Simulation summary

crystal, symmetry, system, method, remark, ω_max(Γ) [cm^-1], observed
Cr3Si, Fm-3m, "+1.6% uniaxial strain along [001], other dimensions held", r²SCAN, doubtful; without LO-TO splitting, 351, -
monoclinic Mg2Zn4S3Se3, "P2/m, monoclinic", -, PBEsol, without LO-TO splitting, 310, -
triclinic NSe2O, "P-1, triclinic", -, rVV10, without LO-TO splitting, 765, -
cubic TiTaWGa, "F-43m, cubic", -, PET-MAD-S 1.6 (machine-learned potential), without LO-TO splitting, 233, -
rhombohedral NaYSeTe, "R3m, rhombohedral", -, PBEsol, without LO-TO splitting, 202, -
LuFClI, R3m, -, SevenNet-l3i5+D3(BJ) (machine-learned potential), without LO-TO splitting, 307, -
rhombohedral ScIn2YN4, "R3m, rhombohedral", -, PBEsol, without LO-TO splitting, 589, -
cubic TaAlAg4, "F-43m, cubic", -, PBEsol, without LO-TO splitting, 320, -
hexagonal FeGe, P6/mmm, -, r²SCAN, without LO-TO splitting, 300, "FeGe (cubic B20, P213): highest zone-centre phonon 290 cm⁻¹ (single crystal, far-infrared reflectivity)"
trigonal Fe7Al2, "P-3m1, trigonal", +2.4% biaxial strain in the (0001) plane, EAM (force field), without LO-TO splitting, 338, -
gupeiite (triiron silicide), -, -1.2% uniaxial strain along [110], r²SCAN, without LO-TO splitting, 355, -
L11 PtCu, -, at 3 GPa, MEAM (force field), without LO-TO splitting, 180, -
tetragonal Cu3MoAs2, "P-4m2, tetragonal", -, PBEsol, without LO-TO splitting, 263, -
B2PAs, P-4m2, -, r²SCAN, without LO-TO splitting, 765, -
ScAgZnAl, F-43m, -, PBEsol, without LO-TO splitting, 242, -
tetragonal Mo3Au2, "I4/mmm, tetragonal", on the lattice of Ta3Au2, PBEsol, without LO-TO splitting, 244, -